Simulation summary

Compound, Space group, Case, Theory, Remark, Result, experiment
orthorhombic Al₂BaSe₂Te₂, Cccm, +2% uniaxial deformation along [100], DD-r2SCANH+SOC, -, calculated band gap 3.37 eV, -
cubic CoGe₂, Fm-3m, -, LAK, -, atomic volume 15.2 Å3/atom, -
cubic HgAlSc₂, Fm-3m, -, DFT-r2SCAN, -, formation energy -0.46 eV atom⁻¹, -
orthorhombic Al₂ScB₂N₅, Imm2, -, DFT-r2SCAN, -, formation energy -1.15 eV atom⁻¹, -
Li2CaCl2Br2, Cmmm, -, DFT-HSE06, -, formation energy -2.03 eV atom⁻¹, -
Ag2Al2Se2TeS, P1, at 2 GPa, PBEsol+D3(BJ), -, calculated band gap 1.28 eV, -
cubic Ni₇Au, Fm-3m, -, DFT-HSE06, doubtful, formation energy -0.10 eV atom⁻¹, -
tetragonal ZnMgS₂, I-42d, at p = 4 GPa, DFT-r2SCAN, without LO-TO splitting, highest Γ-point phonon frequency 387 1/cm, -
SrIr2B2, Fddd, -, r2SCAN+SOC, -, atomic volume 15.3 Å3/atom, volume 15.19 Å³/atom (diffraction)
orthorhombic Co₂Gd₂Si₅Ge, Amm2, -, DFT-r2SCAN, -, atomic volume 15.9 Å3/atom, -
Ba2CoSbO6, Fm-3m, -, PET-OMat-S (machine-learned potential), not the ground state; without LO-TO splitting, highest Γ-point phonon frequency 620 1/cm, -
orthorhombic HfSiGe₂O₈, Cmmm, -, PET-OMAD-S (machine-learned potential), -, Hill-averaged shear modulus G_H 129.1 GPa; E_Hill 326.7 GPa; Poisson's ratio (Voigt–Reuss–Hill average) 0.265; polycrystalline longitudinal sound velocity 7.700 km/s; polycrystalline shear wave velocity 4.353 km/s; θ_D from elastic constants 674.8 K, -
orthorhombic VSi₂, Fddd, "under biaxial strain of -1.5% in the (100) plane, other dimensions fixed", DFT-r2SCAN, without LO-TO splitting, highest Γ-point phonon frequency 509 1/cm, -
trigonal Ga₂V₃TaC₂, P3m1, -, DFT (LDA), -, formation energy -0.57 eV atom⁻¹, -
Pb2Sn2S3Se, R-3m, "-4.5% uniaxial strain along [0001], other dimensions held", r2SCAN+rVV10, -, calculated band gap 0.00 eV, -
CdH4O2BrCl, Cm, on the lattice of MgH4O2BrCl, SOGGA11-X, -, calculated band gap 6.21 eV, -
rhombohedral InLuKCsCl₆, R3, -, DFT-PBEsol, doubtful, orientationally averaged effective hole mass (harmonic average) 0.945 m₀, -
hexagonal NaCsSe, P-6m2, constrained to the CsNaS lattice, DFT-r2SCAN, -, mean nearest-neighbour (NN) spacing 3.045 Å; avg. NN distance at the Se site (3 neighbors) 2.707 Å, -
Ag2SI4, I4/m, -, optB88-vdW, -, C13 10.15 GPa; C33 32.85 GPa; C44 5.85 GPa; Poisson's ratio (Voigt–Reuss–Hill average) 0.296; polycrystalline longitudinal sound velocity 2.295 km/s; polycrystalline shear wave velocity 1.235 km/s, -
trigonal Cd₅S₄Te, P3m1, -, DFT-HSE06, -, calculated band gap 0.66 eV, "CdS0.8Te0.2 (alloy, wurtzite, P63mc): optical gap 2.0 eV (film, direct allowed transition, optical transmission)"
rhombohedral Ta₂Mg₃O₈, R-3m, -, DFT-PBEsol, -, C33 224.0 GPa; C44 53.45 GPa; Poisson's ratio (Voigt–Reuss–Hill average) 0.289; polycrystalline longitudinal sound velocity 5.691 km/s; polycrystalline shear wave velocity 3.098 km/s; θ_D from elastic constants 449.8 K, -
trigonal InSc₅N₆, P-3m1, -, DFT-r2SCAN, -, orientationally averaged effective hole mass (harmonic average) 0.396 m₀; Hill-averaged shear modulus G_H 146.8 GPa; E_Hill 356.6 GPa; C11 425.4 GPa; C12 107.5 GPa, -
Al4PN2Sb, Pm, -, DFT-HSE06, -, lowest optical phonon frequency at Γ (imaginary shown as negative) 98.83 1/cm, -
orthorhombic Zn₄SeTe₃, Cmmm, -, WC, -, formation energy -0.19 eV atom⁻¹, -